How well do first-principles methods describe antiperovskite Yb3SnO (Pm-3m)?

### Lattice constant a
| source | value | notes |
|---|---|---|
| experiment | 4.837 Å | diffraction |
| PBE | 4.751 Å | calculated |

### Volume
| source | value | notes |
|---|---|---|
| experiment | 22.63 Å³/atom | diffraction |
| PBE | 21.45 Å³/atom | calculated |
| MACE-MPA-0 (machine-learned potential) | 21.99 Å³/atom | calculated |
| r2SCAN | 21.55 Å³/atom | calculated |
| r²SCAN+rVV10 | 21.17 Å³/atom | calculated |